DFT results

KTaAs2 (I-42d, tetragonal) by r²SCAN+SOC -> atomic volume 33.6 Å³ per atom
In2GaAl3N6 (P3m1) by PET-OMat-S (machine-learned potential) -> atomic volume 12.5 Å³ per atom
Pd2AuZn3 (P4/mmm, tetragonal), biaxially strained by +1.5% in the (001) plane by vdW-DF3-opt1 -> atomic volume 14.4 Å³ per atom
MgBi2O6 (P-31m) by SevenNet-0 (machine-learned potential) -> atomic volume 13.5 Å³ per atom
LiVN2 (I-42d) by vdW-DF-cx -> atomic volume 11.4 Å³ per atom
ZrSi2C3 (Imm2) by PBEsol -> atomic volume 12.0 Å³ per atom
Ba4Se3Te (I4/mmm, tetragonal) by r2SCAN -> atomic volume 38.6 Å³ per atom
ScIn2AlN4 (C2/m, monoclinic) by MS0 -> atomic volume 11.3 Å³ per atom
W4AlB (I422, tetragonal) by PBEsol -> atomic volume 13.6 Å³ per atom
La2Pt4ZnAg3 (C222, orthorhombic) by PBEsol -> atomic volume 19.8 Å³ per atom
SnSi3 (Pmmn, orthorhombic), biaxially strained by -1.5% in the (010) plane by B1WC -> atomic volume 22.4 Å³ per atom
Zr3Sn (Pm-3m, cubic) by HISS -> atomic volume 22.3 Å³ per atom [experiment: Zr3Sn (Pm-3n): volume 22.31 Å³/atom (diffraction)]
Al2GeO5 (Cmcm, orthorhombic) by PBEsol -> atomic volume 10.0 Å³ per atom
GaAs, +1.5% uniaxial deformation along [001] by PBEsol -> atomic volume 22.8 Å³ per atom [experiment: unstrained GaAs (F-43m): volume 22.59 Å³/atom (diffraction)]
CaLa2GeO (P4/mmm) by r2SCAN -> atomic volume 23.5 Å³ per atom
In4PAs2Sb (P-4m2, tetragonal) by LDA -> atomic volume 28.4 Å³ per atom
CdO (P42/mnm, tetragonal) by PET-OMAD-S (machine-learned potential) -> atomic volume 16.8 Å³ per atom [experiment: CdO (Fm-3m): volume 12.94 Å³/atom (diffraction)]
CdHg4Se2Te3 (R3m, rhombohedral) by r2SCAN -> atomic volume 33.0 Å³ per atom
SrOs2O6 (P-31m, trigonal), biaxially strained by +0.5% in the (0001) plane by HSE06 -> atomic volume 13.9 Å³ per atom
GaAlN2 (P-4m2, tetragonal), pressure: 2.5 GPa by SG4 -> atomic volume 10.7 Å³ per atom
Zr2TiAg (P4/mmm, tetragonal) by PBEsol -> atomic volume 19.4 Å³ per atom
VFe3Se4 (P-43m, cubic) by PBEsol -> atomic volume 20.2 Å³ per atom
Rb4RuO4 (C2/m, monoclinic) by r²SCAN+rVV10 -> atomic volume 20.6 Å³ per atom
BaMg3La2 (P4/mmm, tetragonal), -3% uniaxial deformation along [110] by OFR2 -> atomic volume 32.7 Å³ per atom